Simulation summary

## orthorhombic Sn2Ge3SiN8 (Imm2)
HSE12s results
computed widest gap near the Fermi level: 2.450 eV
computed gap between filled and empty levels: 2.450 eV

## rhombohedral K3YCl6 (R-3), Se atom occupying a Cl lattice site, 1 out of 24
DFT-HSE06 results
computed widest gap near the Fermi level: 3.127 eV
computed gap between filled and empty levels: 1.749 eV
net spin moment of the cell: 1 μB
largest spin moment on one atom: 0.698 μB

## hexagonal Ba4Ta2O9 (P6_3/m), P atom occupying an O lattice site (4-fold site), 1 out of 18
HSEsol results
computed widest gap near the Fermi level: 2.029 eV
computed gap between filled and empty levels: 1.331 eV
net spin moment of the cell: 1 μB

## InGaSTe (Pm)
DD-RSH-CAM results
computed widest gap near the Fermi level: 1.366 eV
computed gap between filled and empty levels: 1.366 eV

## tetragonal CdZn3Se4 (P-4m2)
r²SCAN50 results
computed widest gap near the Fermi level: 4.626 eV
computed gap between filled and empty levels: 4.626 eV
expt.: CdZn3Se4 (alloy, F-43m): band gap 2.46 eV (film, 15 K, photoluminescence)

## Ag3SbSe3 (R-3)
DFT-HSE06 results
computed widest gap near the Fermi level: 0.995 eV
computed gap between filled and empty levels: 0.995 eV

## orthorhombic In3GaAs4 (Pmm2), Si atom occupying an In lattice site (site 2 of 2), 1 out of 12
DFT-HSE06 results
computed widest gap near the Fermi level: 0.376 eV
computed gap between filled and empty levels: 0.000 eV
expt.: undoped In3GaAs4 (alloy, F-43m): band gap 0.57 eV (13 K, photoluminescence)

## trigonal In3GaAl4P8 (P3m1), neutral Ga on the In site (site 1 of 3), 48-site supercell
DFT-HSE06 results
computed widest gap near the Fermi level: 1.740 eV
computed gap between filled and empty levels: 1.740 eV

## cubic Hf3N4 (I-43d), Ir atom occupying a Hf lattice site, 1 out of 12
DFT-PBEsol results
remark: doubtful: the moment doesn't fit the electron count, so bands are partly filled on this k-mesh
computed widest gap near the Fermi level: 0.455 eV
computed gap between filled and empty levels: 0.000 eV
expt.: undoped Hf3N4 (I-43d): band gap 1.8 eV (at an unstated temperature, by x-ray absorption and emission)

## rhombohedral LaAlB2O6 (R-3), S atom occupying an O lattice site, S doping level: 4.17%
DFT (LDA) results
computed widest gap near the Fermi level: 4.403 eV
computed gap between filled and empty levels: 4.403 eV

## rhombohedral CdZn5S6 (R3), Cl atom occupying a S lattice site (site 4 of 4), 1 out of 12
DFT-HSE06 results
computed widest gap near the Fermi level: 2.635 eV
computed gap between filled and empty levels: 0.000 eV

## orthorhombic ScAgSnS4 (Imma), neutral Ag on the Sn site, 28-site supercell
DFT-HSE06 results
computed widest gap near the Fermi level: 0.320 eV
computed gap between filled and empty levels: 0.000 eV

## tetragonal InGaAl2N4 (I-42m)
DFT-r2SCAN results
computed widest gap near the Fermi level: 2.376 eV
computed gap between filled and empty levels: 2.376 eV

## BaMgAg2V2O8 (P-3), Sn substituting for V, 1 in 6
DFT-r2SCAN results
computed widest gap near the Fermi level: 2.620 eV
computed gap between filled and empty levels: 0.025 eV

## RaB2PbO6 (R-3)
DFT-HSE06 results
computed widest gap near the Fermi level: 3.582 eV
computed gap between filled and empty levels: 3.582 eV

## InGa2N3 (Pmn21)
DFT-PBEsol results
computed widest gap near the Fermi level: 0.543 eV
computed gap between filled and empty levels: 0.543 eV

## rhombohedral Gd6MoO12 (R-3)
revM06 results
computed widest gap near the Fermi level: 5.240 eV
computed gap between filled and empty levels: 5.240 eV
largest spin moment on one atom: 6.919 μB

## tetragonal GaNbO4 (I-4), Mo atom occupying a Nb lattice site, 1 out of 4
N12-SX results
computed widest gap near the Fermi level: 3.418 eV
computed gap between filled and empty levels: 2.666 eV
net spin moment of the cell: 1 μB
largest spin moment on one atom: 0.721 μB

## BaMgBiF (P4/nmm)
PBEsol+D3(BJ) results
computed widest gap near the Fermi level: 0.957 eV
computed gap between filled and empty levels: 0.957 eV
expt.: band gap 0.9 eV (LaOAgS-type (1111) tetragonal, powder, diffuse reflectance)

## tetragonal Ga2Te5 (I4/m)
DFT-HSE06 results
computed widest gap near the Fermi level: 1.627 eV
computed gap between filled and empty levels: 1.627 eV
expt.: Ga2Te5 (I4/m): smallest direct gap 1.36 eV (film, optical absorption corrected for scattering)

## orthorhombic Zn4SSe3 (Amm2), Te atom occupying a S lattice site, Te doping level: 25%
r²SCAN+SOC results
computed widest gap near the Fermi level: 1.761 eV
computed gap between filled and empty levels: 1.761 eV

## KNaPb2Br6 (R3), neutral Pb vacancy (site 2 of 2), 30-atom cell
DFT (LDA) results
computed widest gap near the Fermi level: 2.563 eV
computed gap between filled and empty levels: 0.107 eV

## orthorhombic BeCd4Te5 (Imm2), neutral Te vacancy (next to 1 Be), 30-site supercell
evGW0@r²SCAN results
computed widest gap near the Fermi level: 1.959 eV
computed gap between filled and empty levels: 1.959 eV

## trigonal Pb4Sn2SeTe5 (P3m1)
HISS+SOC results
remark: doubtful: the k-points may have missed a band edge, or a crossing of bands
computed widest gap near the Fermi level: 0.708 eV
computed gap between filled and empty levels: 0.708 eV

## 2H β-GaSe
HSE06+D3(BJ) results
computed widest gap near the Fermi level: 1.896 eV
computed gap between filled and empty levels: 1.896 eV
expt.: band gap 2.04 eV (hexagonal)

## PbC2N2S2 (C2/c), neutral C vacancy, 28-atom cell
DFT-r2SCAN results
computed widest gap near the Fermi level: 1.152 eV
computed gap between filled and empty levels: 1.152 eV

## GaAl2P2As (Cm), neutral Ga interstitial, 36-atom cell
DFT-HSE06 results
computed widest gap near the Fermi level: 1.556 eV
computed gap between filled and empty levels: 0.000 eV

## cubic SnS2 (Fd-3m), Fe atom occupying a Sn lattice site, Fe doping level: 25%
DFT-HSE06 results
remark: doubtful
computed widest gap near the Fermi level: 0.697 eV
expt.: undoped SnS2 (phase not stated): band gap 2.18 eV (bulk)

## β-Zn2V2O7 (C2/m)
DFT-HSE06 results
computed widest gap near the Fermi level: 3.465 eV
computed gap between filled and empty levels: 3.465 eV

## monoclinic PbCd3Se2Te2 (Pm), neutral Te on the Pb site, 32-site supercell
mBEEF results
computed widest gap near the Fermi level: 0.976 eV
computed gap between filled and empty levels: 0.976 eV

## triclinic GaAlAsSb (P1)
optB86b-vdW results
computed widest gap near the Fermi level: 0.274 eV
computed gap between filled and empty levels: 0.274 eV

## orthorhombic SbAsS3 (Pnma)
DD-r²SCANH results
computed widest gap near the Fermi level: 1.904 eV
computed gap between filled and empty levels: 1.904 eV
expt.: SbAsS3 (amorphous): optical gap 1.93 eV (film, 298 K, indirect allowed Tauc fit, as-prepared, optical transmission)